Calculated properties

* CuSbS2 (copper antimony disulphide) (Pnma, No. 62), P = 3 GPa: M08-HX computed band gap 4.44 eV; vs measured: CuSbS2 (Pnma) at ambient pressure: band gap = 1.5 eV (approximate)
* Pt2NbSe4Te2 (Cm, No. 8), uniaxially strained by +1% along [010], zero transverse strain: r2SCAN+rVV10 density of states N(E) averaged over approximately EF ± 0.2 eV 0.470 states/eV per atom, strain energy Es 0.866 meV atom⁻¹, applied uniaxial stress (σ > 0 for tension) 1.219 GPa
* CdB2O4 (cadmium metaborate) (I4/m, No. 87): HSE enthalpy of formation -2.06 eV/atom
* ordered BaIn0.5Al0.5 (R3m, No. 160): r²SCAN average volume per atom 45.0 Å³ per atom
* C11H15CuCl2N2O2 (P1, No. 1), P = 1 GPa: r2SCAN+D3(BJ) minimum optical phonon frequency ω_min at the Γ point (imaginary modes negative) 41.54 cm⁻¹
* InHg2RbTe4 (I222, No. 23): GGA-PBEsol average volume per atom 36.9 Å³ per atom
* BiAgSrBa (F-43m, No. 216), (111) in-plane biaxial strain of -2%: GGA-PBEsol average volume per atom 32.5 Å³ per atom
* CsGeSb (P63mc, No. 186): MACE-MPA-0 (machine-learned potential) minimum optical phonon frequency ω_min at the Γ point (imaginary modes negative) 38.13 cm⁻¹
* Cu2La3 (I4/mmm, No. 139): GGA-PBEsol lattice parameter a 3.623 Å, c lattice constant 19.02 Å, density 7.236 g/cm3, average nearest-neighbor distance 3.071 Å
* anti-ThCr2Si2-type BiEr2O2, P = 2.5 GPa: OFR2 magnetic moment 1.14 μB per atom
* Zn4O3Se (I-42m, No. 121), in the unit cell of Zn4O3S: HSE computed minimum direct energy gap 1.922 eV
* V2Ti2C3N (R-3m, No. 166): HISS average volume per atom 9.0 Å³ per atom
* Al4VCr3 (P4/mmm, No. 123): PET-OMat-S (machine-learned potential) elastic constant C44 110.7 GPa, polycrystalline Poisson's ratio ν (Hill average) 0.265, longitudinal acoustic velocity (polycrystalline average) 6.431 km/s, transverse elastic wave velocity in the polycrystal 3.636 km/s, Debye characteristic temperature from elastic data 499.0 K
* C14H24Pb2 (C2/m, No. 12): PET-MAD-S 1.6+D3(BJ) (machine-learned potential) minimum optical phonon frequency ω_min at the Γ point (imaginary modes negative) 39.15 cm⁻¹
* C14H4S12 (P-1, No. 2): DD-r2SCANH computed band gap 2.96 eV
* PbHgCu2Se2Te2 (C2, No. 5): GGA-PBEsol computed band gap 0.00 eV
* W2BiCuO8 (P1, No. 1), P = 5 GPa: sX-LDA computed minimum direct energy gap 2.299 eV; vs measured: W2BiCuO8 (P1) at ambient pressure: smallest direct gap = 1.95 eV (powder, optical absorption)
* Zn3Be3SeTe5 (P3m1, No. 156): GGA-PBEsol (remark: doubtful) static k value 9.7
* MgRbSb (P4/nmm, No. 129): PET-OMAD-S (machine-learned potential) minimum optical phonon frequency ω_min at the Γ point (imaginary modes negative) 62.69 cm⁻¹
* Mg3Cd2ZnS6 (P-4m2): LDA average volume per atom 22.3 Å³ per atom
* V2NbSe4Te2 (P3m1, No. 156), in the unit cell of NbMo2Se4Te2: HSE06+D3(BJ) magnetic moment 0.34 μB per atom
* Fe6Si3N2 (R-3m), at 6 GPa: LDA magnetic moment 0.28 μB per atom
* ErAuAg4 (F-43m): PET-OMat-S (machine-learned potential) (remark: not the ground state) enthalpy of formation -0.21 eV/atom
* Zr5SSe4Te5 (P3m1, No. 156): rev-vdW-DF2 average volume per atom 27.1 Å³ per atom